compound & space group & expt. & functional & V/N [Å³/atom] \\
\hline
SrHg2Sn2 & I4/mmm & - & PBEsol & 28 \\
monoclinic KNaSn$_{2}$O$_{3}$ & Cm, monoclinic & - & PBEsol & 20 \\
rhombohedral SrPbS$_{2}$ & R$\bar{3}$m, rhombohedral & - & r2SCAN+rVV10 & 27 \\
hexagonal Th$_{5}$SiBi$_{3}$ & P6$_{3}$/mcm, hexagonal & - & r2SCAN+rVV10 & 29 \\
orthorhombic ZrSnO$_{3}$ & Pnma, orthorhombic & - & r2SCAN+rVV10 & 14 \\
orthorhombic Ba$_{2}$LaInO$_{5}$ & Pna2$_{1}$, orthorhombic & - & r2SCAN & 18 \\
tetragonal Li$_{2}$Cd$_{2}$In & P4/mbm, tetragonal & - & r2SCAN & 20 \\
Sr2Hg & P4/mmm & - & r2SCAN & 39 \\
tetragonal Mn$_{2}$FeP$_{2}$ & P$\bar{4}$m2, tetragonal & - & r2SCAN & 13 \\
Ca3Co(CN)3 & R-3c & - & r2SCAN & 15 \\
RbHTeO3 & P-1 & - & r2SCAN & 17 \\
HBO2 & Pmn21 & HBO2 (P21/c): volume = 8.87 Å³/atom (diffraction) & HSE06 & 6 \\
(H3O)LiSeO4 & P1 & - & r2SCAN & 11 \\
trigonal Cs$_{2}$LaAcO$_{4}$ & P$\bar{3}$m1, trigonal & - & HSE06 & 22 \\
orthorhombic NaRaNiGe & Cmcm, orthorhombic & - & r2SCAN & 33 \\
double perovskite Sr$_{2}$NiWO$_{6}$ & I4/m, tetragonal & volume = 12.22 Å³/atom (diffraction) & r2SCAN & 12 \\